DFT results

Ba2BiTaO6 in #123, at 4 GPa / PET-OMat-S (machine-learned potential) / V/N: 15.8 Å³ per atom
tetragonal lithium indium oxide, +3.6% biaxial strain in the (100) plane / PET-OMat-S (machine-learned potential) / energy difference ΔE with respect to the unstrained lattice: 10.84 meV per atom / average in-plane stress (tensile positive): 4.112 GPa
MoSeTe in #187, -2.25% biaxial strain in the (0001) plane, other dimensions held / PBE+D3(BJ) / frequency of the lowest Γ-point optical mode (negative values denote imaginary frequencies): 34.68 1/cm
Hf2ZrMoN4 in P4mm / PET-OMat-S (machine-learned potential) / VRH shear modulus G: 100.2 GPa / isotropic Young's modulus in the Voigt–Reuss–Hill (VRH) scheme: 265.5 GPa / second-order elastic constant C11: 394.9 GPa / second-order elastic constant C12: 265.3 GPa / second-order elastic constant C13: 114.4 GPa / second-order elastic constant C33: 507.3 GPa
Au in Fm-3m / GGA-PBE / D(E) averaged from about 0.2 eV below to about 0.2 eV above E_F: 0.292 states/eV per atom / ⟨v_F⟩: 13.27 10⁵ m/s / VRH shear modulus G: 18.38 GPa / isotropic Young's modulus in the Voigt–Reuss–Hill (VRH) scheme: 52.82 GPa / second-order elastic constant C11: 154.2 GPa / second-order elastic constant C12: 132.6 GPa; vs experiment: shear modulus 28 GPa (hard), Young's modulus 82.7 GPa (298 K), C11 186 GPa (fcc, single crystal, 298 K), C12 157 GPa (single crystal, 298 K, adiabatic)
spinel MnCr2S4 in Fd-3m / GGA-PBE (remark: not the ground state; doubtful) / magnetic moment: 1.57 μB/atom; vs experiment: saturation moment per atom 0.1857 μB (powder, 4.2 K, magnetisation)
Al2B2N3Sb in #38, at 8 GPa / r2SCAN+rVV10 / D(E) averaged from about 0.2 eV below to about 0.2 eV above E_F: 0.154 states/eV per atom
Pb3HfZr2O9 in #65 / GGA-PBEsol / ΔH_f: -2.56 eV per atom
Cd2TiMnO6 in #123 / revPBE / magnetic moment: 0.30 μB/atom
Pd3Ag3Sn2 in #25 / LDA / D(E) averaged from about 0.2 eV below to about 0.2 eV above E_F: 0.417 states/eV per atom
RbKHg2F6 in #123 / GGA-PBEsol / a-axis lattice constant: 4.533 Å / length of lattice vector c: 9.066 Å / crystallographic density D_x: 5.702 g cm⁻³ / mean distance to the closest neighbouring atom: 2.451 Å
YScGa4N6 in Cm / GGA-PBEsol / CBM effective mass: 0.47 m_e
Ta2VN3 in #31 / GGA-PBE / crystallographic density D_x: 12.27 g cm⁻³ / mean distance to the closest neighbouring atom: 2.161 Å / a-axis lattice constant: 2.905 Å / b-axis length: 8.459 Å / length of lattice vector c: 5.009 Å / mean distance d_avg of the 6 nearest atoms from the Ta site: 2.198 Å
3C-silicon carbide in #216, +3% biaxial strain in the (111) plane, other dimensions held / GGA-PBEsol / frequency of the lowest Γ-point optical mode (negative values denote imaginary frequencies): 724.3 1/cm / average high-frequency dielectric constant: 7.236 / directionally averaged long-wavelength refractive index: 2.690 / birefringence Δn (n_e − n_o): -0.047; vs experiment: unstrained SiC (3C, F-43m): electronic permittivity 6.52 (index squared extrapolated to zero photon energy, refractive index extrapolation), refractive index 2.639 (at 633 nm, 300 K, electro-optic coefficient measurement); unstrained SiC (moissanite, P63mc): size of the birefringence 0.043 (synthetic)
K3VO3 in #198 / PBE+U / largest on-site spin moment: 0.000 μB
Ba2LaCu3O7 in Pmmm, +3% biaxial strain in the (001) plane / r²SCAN / first-shell Ba bond distance (max.): 2.943 Å / lattice strain perpendicular to the (001) planes: -2.221 %